When IrTaO₄ in Pmmm is calculated with HSE06, the theoretical band gap is 0.00 eV. When Ga₃InN₃Sb in P3m1 (-1.5% biaxial strain in the (0001) plane, other dimensions held) is calculated with rev-vdW-DF2, the theoretical band gap is 0.00 eV. We ran PBE+D3(BJ) on 1T-HfSe₂ and found that its theoretical band gap is 0.27 eV. Measurements on it find a band gap of 1.13 eV. We ran RPBE+SOC on PbSnSi₄Ge₆ in Pm and found that its theoretical band gap is 0.00 eV. We ran PBEsol on Cd₂SSe in R3m (+3% biaxial strain in the (0001) plane) and found that its theoretical band gap is 0.56 eV. We ran HSE06@PBE on YCaNa₃Se₄ in P4̄3m and found that its theoretical band gap is 3.44 eV. When NbScO₄ in P2₁ is calculated with HSE06, the theoretical band gap is 4.17 eV. Experimentally, NbScO4 (monoclinic wolframite-type, P2/c) has a band gap of 4.8 eV (powder, UV-vis diffuse reflectance). When BiSbTe₃ in R3m is calculated with PBE+D3(BJ) (remark: doubtful: the gap is so narrow that the bands may be crossed or inverted), the theoretical band gap is 0.08 eV. We ran LDA on K₂GeF₆ in P3̄m1 (+1.5% uniaxial strain along [0001]) and found that its theoretical band gap is 6.17 eV. When LuSi₂NbO₈ in I4̄m2 (+2.4% biaxial strain in the (100) plane) is calculated with HSE06@PBE, the theoretical band gap is 4.78 eV. We ran GLLB-SC on Li₃NaC₂O₆ in C2/m (at 12 GPa) and found that its theoretical band gap is 7.37 eV. We ran PBE on Nb₄CN₃ in Imm2 (+3.6% uniaxial strain along [010]) and found that its theoretical band gap is 0.00 eV. We ran PBEsol on BiAuPd₂ in Fm3̄m and found that its theoretical band gap is 0.00 eV. When Al₅AgSe₈ in F4̄3m is calculated with HSE06@PBE, the theoretical band gap is 1.28 eV. We ran PBEsol on Nb₅N₆ in P6₃/mcm (+1% biaxial strain in the (11-20) plane) and found that its theoretical band gap is 0.00 eV. We ran HSEsol on beta-MoSi₂ in P6₂22 (+1% biaxial strain in the (0001) plane) and found that its theoretical band gap is 0.54 eV.